Calculated properties

When Ti3La4O12 (No. 148) is calculated with PBEsol, the theoretical E_g^dir is 2.953 eV. Experiment gives Ti3La4O12 (R-3) an optical gap of 3.9 eV (at an unstated temperature, from a diffuse-reflectance Tauc plot, on a powder).

We ran r2SCAN on TiFe4Si3 (No. 123) (+1% biaxial strain in the (001) plane) and found that its elastic strain energy is 3.545 meV/atom and its ⟨σ_∥⟩ (tension positive) is 5.446 GPa.

We ran SG4 on Al3Ga4SbAs6 (No. 160) (+2.25% shear strain between [11-20] and [0001]) and found that its elastic strain energy is 1.217 meV/atom and its shear stress τ is 0.738 GPa.

We ran LDA on Na2H16SO12 (No. 2) (remark: doubtful) and found that its m_h* (harmonic average over directions) is 5.636 m_e.

When CoAgK2Cl6 (No. 164) is calculated with PBEsol, the m_h* (harmonic average over directions) is 2.676 m_e, the Hill shear modulus is 5.91 GPa, the polycrystalline Young's modulus (Hill) is 15.58 GPa, the C11 is 29.13 GPa and the C12 is 9.85 GPa.

When Y4N2STeSe (P-1) (P-1 order with 80% unlike pairs) is calculated with HSE06, the mean atomic volume is 23.0 Å3/atom.

When Pb10SSeTe8 (C2/m) is calculated with PET-OMat-S (machine-learned potential), the lowest Γ-point phonon frequency excluding acoustic modes (imaginary reported as negative) is -66.43 cm⁻¹.

We ran TM on L12 Ni3Pt (+1% biaxial strain in the (111) plane) and found that its electronic density of states near the Fermi level (within about 0.2 eV) is 1.383 states/eV per atom, its Fermi velocity averaged over the Fermi surface is 2.710 10⁵ m/s, its spin polarization ratio near the Fermi energy is -69.70 %, its maximum atom-resolved spin moment is 0.770 μB, its elastic strain energy is 3.000 meV/atom and its ⟨σ_∥⟩ (tension positive) is 4.447 GPa.

We ran BEEF-vdW on Au6MnTi (No. 12) and found that its formation enthalpy is -0.15 eV per atom.

When XeC2O4F2 (No. 12) is calculated with v2-sregTM (remark: doubtful), the m_h* (harmonic average over directions) is 5.488 m_e.

When Cd2Zn2S3Se (P3m1) is calculated with PBEsol, the mean atomic volume is 22.8 Å3/atom.

When Al4RhRu (No. 65) is calculated with PET-OMat-S (machine-learned potential), the mean atomic volume is 14.2 Å3/atom.